DFT results

According to GLLB-SC, PbGe2SiSe5 (space group Cm) (remark: doubtful) has a hole effective mass m_h* harmonically averaged over directions of 0.416 m_e.
According to GGA-PBE, Zn8S2Se3Te3 (space group Pm) (-3% biaxial strain in the (001) plane) has a hole effective mass m_h* harmonically averaged over directions of 0.239 m_e, an energy relative to the unstrained structure of 16.78 meV atom⁻¹ and an average of the two in-plane principal stresses (tension taken as positive) of -3.648 GPa.
According to PBE+D3(BJ), MoS2Se2W (space group P3m1, trigonal) (-3.6% biaxial strain in the (0001) plane) (remark: doubtful: the gap is so narrow that the bands may be inverted) has a hole effective mass m_h* harmonically averaged over directions of 0.858 m_e.
At the optB88-vdW level, W2VN3 (space group P-6) (on the lattice of Ta2VN3) (remark: doubtful) shows a near-E_F spin polarization of 36.11 % and a highest spin magnetic moment among all atomic sites of 0.686 Bohr magnetons.
At the GGA-PBEsol level, O3-NaO2Sc (space group R-3m, rhombohedral) shows a volume per atom of 11.6 Å³/atom. Experimentally, it has a volume of 11.77 Å³/atom (diffraction).
According to PBE0@PBE, α-N4Si3 has a theoretical band gap E_g of 6.84 eV. Experimentally, N4Si3 (P31c) has an optical gap of 5.6 eV (powder, diffuse reflectance edge).
According to GGA-PBE, Ga3Ti2 (space group P4/m, tetragonal) has a density of states within about 0.2 eV of the Fermi energy of 0.560 states/eV per atom.
At the r²SCAN level, C2NbSi (space group P-3m1, trigonal) (remark: doubtful: it includes the strain energy of another functional's geometry) shows a ΔE_f of 0.07 eV per atom.
At the GGA-PBE level, BaTiO3 (space group Amm2) (-0.5% biaxial strain in the (001) plane) shows a first-shell O bond distance (max.) of 1.996 angstrom and a strain perpendicular to the (001) plane of 0.256 %.
At the r²SCAN level, BaSrZrSnO6 (space group P4/nmm) shows an energy relative to the ordered F-43m structure of -3.999 meV atom⁻¹.
At the WC level, Mo4NbTa (space group F-43m, cubic) shows a density of states within about 0.2 eV of the Fermi energy of 1.163 states/eV per atom.
At the GGA-PBEsol level, cubic HfO2 shows a theoretical E_g^dir of 4.074 eV. In the lab, HfO2 (monoclinic, P21/c) shows a smallest direct gap of 5.61 eV (powder, 300 K, diffuse reflectance).